[HSE06 hybrid DFT] NaInP2 in P2_1: theoretical least direct gap = 1.98 eV
[HSE06 hybrid DFT] demicheleite-(I) (bismuth sulfoiodide) in Pnma: theoretical least direct gap = 2.50 eV [experiment: smallest direct gap = 1.63 eV (room-temperature photoluminescence peak)]
[r2SCAN+U] NiCoMnF6 in P312: theoretical least direct gap = 3.66 eV
[HSEsol] zinc-blende InP in F-43m: theoretical least direct gap = 1.41 eV, density = 4.83 g/cm³, energy above competing phases = -233 meV/atom [experiment: band gap = 1.35 eV (sphalerite, at Γ), density = 4.8 g/cm³ (zincblende)]